Computed values

## rhombohedral ordered Ge0.5Sn0.5C (space group R3m, No. 160), +2.4% [0001] uniaxial strain
PET-OMat-S (machine-learned potential) results
atomic volume: 15.0 A^3/atom

## monoclinic ordered Rb0.5Na0.5HO (space group Pm, No. 6)
SevenNet-0 (machine-learned potential) results
atomic volume: 17.2 A^3/atom

## tetragonal Ca5 O1 Se4 (space group I4/mmm, No. 139), pressure: 2 GPa
optB88-vdW results
atomic volume: 23.1 A^3/atom

## cubic Cu (space group Fm-3m, No. 225)
optB88-vdW results
atomic volume: 11.8 A^3/atom
observed: volume 11.58 Å³/atom (diffraction)

## tetragonal Cl1 Hg1 (space group I4/mmm, No. 139), under biaxial strain of -1% in the (100) plane
SevenNet-0+D3(BJ) (machine-learned potential) results
atomic volume: 27.8 A^3/atom
observed: unstrained Cl1 Hg1 (I4/mmm): volume 27.35 Å³/atom (diffraction)

## tetragonal O6 Pb2 Ta1 Zr1 (space group P4/mmm, No. 123)
r2SCAN results
atomic volume: 13.9 A^3/atom

## triclinic Ge2 O4 S2 Zr1 (space group P1, No. 1)
PBE+U results
atomic volume: 18.1 A^3/atom

## PtNiAl2 (space group Pmn21), +1.5% biaxial strain in the (100) plane
MACE-MPA-0 (machine-learned potential) results
atomic volume: 14.3 A^3/atom

## L10 TiAl
PBE results
atomic volume: 16.2 A^3/atom

## hexagonal close-packed Ru, pressure: 8 GPa
vdW-DF-cx results
atomic volume: 13.1 A^3/atom
observed: Ru (P63/mmc) at ambient pressure: volume 13.55 Å³/atom (diffraction)

## 1T-HfS2, under biaxial strain of +3% in the (0001) plane
PBE+D3(BJ) results
atomic volume: 22.6 A^3/atom

## trigonal La1 O3 Sc1 (space group P3m1, No. 156)
r2SCAN results
atomic volume: 13.9 A^3/atom
observed: La1 O3 Sc1 (Pnma): volume 13.31 Å³/atom (diffraction)